Computed values

| Formula | Space group | Theory | Remark | Result | measured |
|---|---|---|---|---|---|
| Co<sub>6</sub>Pt<sub>2</sub>Ni | C2/m, #12 | EAM (force field) | - | VRH shear modulus G 55.84 GPa; Young's modulus (Voigt–Reuss–Hill average) 152.5 GPa; Voigt-Reuss-Hill Poisson ratio ν<sub>VRH</sub> 0.365; polycrystalline longitudinal elastic wave velocity v<sub>l</sub> 4.562 km s⁻¹; transverse acoustic velocity v<sub>T</sub> in polycrystalline form 2.103 km s⁻¹; Debye temperature from elastic wave velocities 310.5 K | - |
| Mg3ZnIn | C2/m | PET-OMat-S (machine-learned potential) | - | VRH shear modulus G 13.41 GPa; Young's modulus (Voigt–Reuss–Hill average) 36.20 GPa; Voigt-Reuss-Hill Poisson ratio ν<sub>VRH</sub> 0.350; polycrystalline longitudinal elastic wave velocity v<sub>l</sub> 3.835 km s⁻¹; transverse acoustic velocity v<sub>T</sub> in polycrystalline form 1.843 km s⁻¹; Debye temperature from elastic wave velocities 222.6 K | - |
| Mg<sub>6</sub>Se<sub>2</sub>STe<sub>3</sub> | P31m, #157 | r²SCAN | - | VRH shear modulus G 15.77 GPa; Young's modulus (Voigt–Reuss–Hill average) 42.25 GPa; enthalpy of mixing ΔH<sub>mix</sub> from the P3m1 end members Mg<sub>2</sub>SeTe and Mg<sub>2</sub>STe -1.155 meV atom⁻¹; Voigt-Reuss-Hill Poisson ratio ν<sub>VRH</sub> 0.339; polycrystalline longitudinal elastic wave velocity v<sub>l</sub> 4.354 km s⁻¹; transverse acoustic velocity v<sub>T</sub> in polycrystalline form 2.148 km s⁻¹ | - |
| ZrTiAg | P4/nmm, #129 | PET-OMat-S (machine-learned potential) | - | VRH shear modulus G 32.49 GPa; Young's modulus (Voigt–Reuss–Hill average) 87.81 GPa; C<sub>11</sub> 114.9 GPa; C<sub>12</sub> 96.80 GPa; C<sub>13</sub> 77.58 GPa; C<sub>33</sub> 153.8 GPa | - |
| CrCoPt<sub>2</sub> | P4/mmm, #123 | PET-OMat-S (machine-learned potential) | - | VRH shear modulus G 108.8 GPa; Young's modulus (Voigt–Reuss–Hill average) 269.4 GPa; C<sub>11</sub> 260.3 GPa; C<sub>12</sub> 120.3 GPa; C<sub>13</sub> 127.1 GPa; C<sub>33</sub> 268.6 GPa | - |
| Ta5Cu | C2/m | SevenNet-l3i5 (machine-learned potential) | doubtful: it relaxed to a cell whose proportions differ from the given one's by over 8% | VRH shear modulus G 41.64 GPa; Young's modulus (Voigt–Reuss–Hill average) 116.5 GPa; Voigt-Reuss-Hill Poisson ratio ν<sub>VRH</sub> 0.400; polycrystalline longitudinal elastic wave velocity v<sub>l</sub> 4.006 km s⁻¹; transverse acoustic velocity v<sub>T</sub> in polycrystalline form 1.639 km s⁻¹; Debye temperature from elastic wave velocities 213.6 K | - |
| Zr<sub>2</sub>TiS<sub>3</sub>Se<sub>3</sub> | Cm, #8 | PET-OMat-S+D3(BJ) (machine-learned potential) | - | VRH shear modulus G 27.04 GPa; Young's modulus (Voigt–Reuss–Hill average) 65.71 GPa; Voigt-Reuss-Hill Poisson ratio ν<sub>VRH</sub> 0.215 | - |
| In<sub>3</sub>PAs<sub>2</sub> | Pm, #6 | GGA-PBEsol | - | VRH shear modulus G 26.96 GPa; Young's modulus (Voigt–Reuss–Hill average) 70.09 GPa; Voigt-Reuss-Hill Poisson ratio ν<sub>VRH</sub> 0.300; calculated Vickers hardness (empirical relation) 4.071 GPa; polycrystalline longitudinal elastic wave velocity v<sub>l</sub> 4.205 km s⁻¹; transverse acoustic velocity v<sub>T</sub> in polycrystalline form 2.248 km s⁻¹ | - |
| ScAgSe<sub>2</sub> | P-3m1, #164 | MACE-MPA-0 (machine-learned potential) | - | VRH shear modulus G 17.58 GPa; Young's modulus (Voigt–Reuss–Hill average) 48.14 GPa; C<sub>11</sub> 95.42 GPa; C<sub>12</sub> 48.27 GPa; C<sub>13</sub> 42.08 GPa; C<sub>33</sub> 95.37 GPa | - |
| In<sub>3</sub>AlGa<sub>3</sub>P<sub>2</sub>As<sub>5</sub> | Cm, #8 | HSE | - | VRH shear modulus G 40.15 GPa; Young's modulus (Voigt–Reuss–Hill average) 100.9 GPa; enthalpy of mixing ΔH<sub>mix</sub> from the Cm end members In<sub>3</sub>Al<sub>4</sub>P<sub>2</sub>As<sub>5</sub> and In<sub>3</sub>Ga<sub>4</sub>P<sub>2</sub>As<sub>5</sub> 0.168 meV atom⁻¹; Voigt-Reuss-Hill Poisson ratio ν<sub>VRH</sub> 0.256; calculated Vickers hardness (empirical relation) 6.063 GPa; polycrystalline longitudinal elastic wave velocity v<sub>l</sub> 4.981 km s⁻¹ | - |
| CaWO<sub>4</sub> | P2/c, #13 | PET-OMat-S+D3(BJ) (machine-learned potential) | - | VRH shear modulus G 44.10 GPa; Young's modulus (Voigt–Reuss–Hill average) 114.9 GPa; Voigt-Reuss-Hill Poisson ratio ν<sub>VRH</sub> 0.302; polycrystalline longitudinal elastic wave velocity v<sub>l</sub> 5.075 km s⁻¹; transverse acoustic velocity v<sub>T</sub> in polycrystalline form 2.702 km s⁻¹; Debye temperature from elastic wave velocities 380.4 K | CaWO4 (I41/a): shear modulus 37 GPa, Young's modulus 96 GPa, Poisson's ratio 0.29; CaWO4 (tetragonal, I41/a): longitudinal speed of sound 4.697 km/s (293 K, Hill average of measured adiabatic single-crystal elastic constants), transverse speed of sound 2.465 km/s (295 K, Hill average of measured adiabatic single-crystal elastic constants), Debye temperature 349.1 K (293 K, from elastic constants, Hill average of measured adiabatic single-crystal elastic constants) |
| ordered BeSn<sub>0.5</sub>Si<sub>0.5</sub>As<sub>2</sub> | I-4, #82 | GGA-PBEsol | - | VRH shear modulus G 48.89 GPa; Young's modulus (Voigt–Reuss–Hill average) 120.1 GPa; C<sub>11</sub> 121.6 GPa; C<sub>12</sub> 51.13 GPa | - |
| ordered RbAgCd<sub>0.5</sub>Hg<sub>0.5</sub>Se<sub>2</sub> | C222, #21 | PET-MAD-S 1.6 (machine-learned potential) | - | VRH shear modulus G 10.35 GPa; Young's modulus (Voigt–Reuss–Hill average) 27.35 GPa; highest phonon frequency at q = 0 for the cell used in the calculation 162.7 cm-1; enthalpy of mixing ΔH<sub>mix</sub> from the I-4m2 end members RbAgHgSe<sub>2</sub> and RbAgCdSe<sub>2</sub> 0.927 meV atom⁻¹; Voigt-Reuss-Hill Poisson ratio ν<sub>VRH</sub> 0.321; polycrystalline longitudinal elastic wave velocity v<sub>l</sub> 2.540 km s⁻¹ | - |
| Co<sub>2</sub>Ni<sub>3</sub> | I4/mmm, #139 | EAM (force field) | - | VRH shear modulus G 90.75 GPa; Young's modulus (Voigt–Reuss–Hill average) 234.5 GPa; C<sub>11</sub> 286.6 GPa; C<sub>12</sub> 111.1 GPa; C<sub>13</sub> 142.2 GPa; C<sub>33</sub> 342.4 GPa | Co0.4Ni0.6 (alloy, Fm-3m): Young's modulus 199.07 GPa (film, electrodeposited) |
| Ti6GaC | R-3 | PET-OMat-S (machine-learned potential) | - | VRH shear modulus G 48.47 GPa; Young's modulus (Voigt–Reuss–Hill average) 128.0 GPa; C<sub>11</sub> 181.6 GPa; C<sub>12</sub> 74.91 GPa; C<sub>13</sub> 89.04 GPa; C<sub>33</sub> 201.4 GPa | - |
| Y<sub>2</sub>Si<sub>2</sub>O<sub>7</sub> | P4<sub>3</sub>2<sub>1</sub>2, #96 | SevenNet-0+D3(BJ) (machine-learned potential) | - | VRH shear modulus G 63.69 GPa; Young's modulus (Voigt–Reuss–Hill average) 167.2 GPa; C<sub>11</sub> 272.1 GPa; C<sub>12</sub> 100.2 GPa; C<sub>13</sub> 75.98 GPa; C<sub>33</sub> 288.3 GPa | Y2Si2O7 (C2/m): shear modulus 65 GPa; Y2Si2O7 (beta (type C), C2/m): Young's modulus 188 GPa (ceramic, 300 K, nanoindentation) |
| TiNi<sub>5</sub>Cu<sub>2</sub> | I4/mmm, #139 | MACE-MPA-0 (machine-learned potential) | - | VRH shear modulus G 75.29 GPa; Young's modulus (Voigt–Reuss–Hill average) 195.9 GPa; C<sub>11</sub> 220.6 GPa; C<sub>12</sub> 132.6 GPa; C<sub>13</sub> 135.6 GPa; C<sub>33</sub> 227.3 GPa | - |
| ordered Sc<sub>2</sub>SiTe<sub>0.75</sub>Se<sub>0.25</sub> | R-3m, #166 | GGA-PBEsol | - | VRH shear modulus G 41.28 GPa; Young's modulus (Voigt–Reuss–Hill average) 104.8 GPa; C<sub>11</sub> 124.3 GPa; C<sub>12</sub> 43.64 GPa; C<sub>13</sub> 57.07 GPa; C<sub>33</sub> 118.5 GPa | - |
| SrCa<sub>2</sub>Zn<sub>9</sub> | R-3m, #166 | PET-OMat-S (machine-learned potential) | - | VRH shear modulus G 22.30 GPa; Young's modulus (Voigt–Reuss–Hill average) 58.07 GPa; C<sub>11</sub> 78.96 GPa; C<sub>12</sub> 39.58 GPa; C<sub>13</sub> 31.54 GPa; C<sub>33</sub> 77.94 GPa | - |
| Hf4C2AsS | P-6m2 | SevenNet-l3i5 (machine-learned potential) | - | VRH shear modulus G 78.83 GPa; Young's modulus (Voigt–Reuss–Hill average) 204.4 GPa; C<sub>11</sub> 268.8 GPa; C<sub>12</sub> 110.1 GPa; C<sub>13</sub> 128.1 GPa; C<sub>33</sub> 235.5 GPa | - |
| ScTiVIr<sub>2</sub> | I-4m2, #119 | MACE-MPA-0 (machine-learned potential) | doubtful: it relaxed to a cell whose proportions differ from the given one's by over 8% | VRH shear modulus G 34.96 GPa; Young's modulus (Voigt–Reuss–Hill average) 97.08 GPa; C<sub>11</sub> 172.2 GPa; C<sub>12</sub> 118.3 GPa; C<sub>13</sub> 127.7 GPa; C<sub>33</sub> 233.2 GPa | - |
| LaPdAs | Cmcm, #63 | GGA-PBEsol | - | VRH shear modulus G 42.97 GPa; Young's modulus (Voigt–Reuss–Hill average) 113.1 GPa; Voigt-Reuss-Hill Poisson ratio ν<sub>VRH</sub> 0.316; polycrystalline longitudinal elastic wave velocity v<sub>l</sub> 4.420 km s⁻¹; transverse acoustic velocity v<sub>T</sub> in polycrystalline form 2.291 km s⁻¹; Debye temperature from elastic wave velocities 273.9 K | - |
| Ti<sub>2</sub>CoNi<sub>3</sub>Al<sub>10</sub> | Amm2, #38 | EAM (force field) | doubtful: it relaxed to a cell whose proportions differ from the given one's by over 8% | VRH shear modulus G 32.55 GPa; Young's modulus (Voigt–Reuss–Hill average) 84.94 GPa; highest phonon frequency at q = 0 for the cell used in the calculation 320.6 cm-1; enthalpy of mixing ΔH<sub>mix</sub> from the I4/mmm end members TiNi<sub>2</sub>Al<sub>5</sub> and TiCo<sub>2</sub>Al<sub>5</sub> 0.185 meV atom⁻¹; Voigt-Reuss-Hill Poisson ratio ν<sub>VRH</sub> 0.305; polycrystalline longitudinal elastic wave velocity v<sub>l</sub> 5.371 km s⁻¹ | - |
| Ta<sub>2</sub>Mo<sub>9</sub> | P-1, #2 | EAM (force field) | - | VRH shear modulus G 111.3 GPa; Young's modulus (Voigt–Reuss–Hill average) 290.6 GPa; Voigt-Reuss-Hill Poisson ratio ν<sub>VRH</sub> 0.306; polycrystalline longitudinal elastic wave velocity v<sub>l</sub> 5.861 km s⁻¹; transverse acoustic velocity v<sub>T</sub> in polycrystalline form 3.100 km s⁻¹; Debye temperature from elastic wave velocities 409.6 K | - |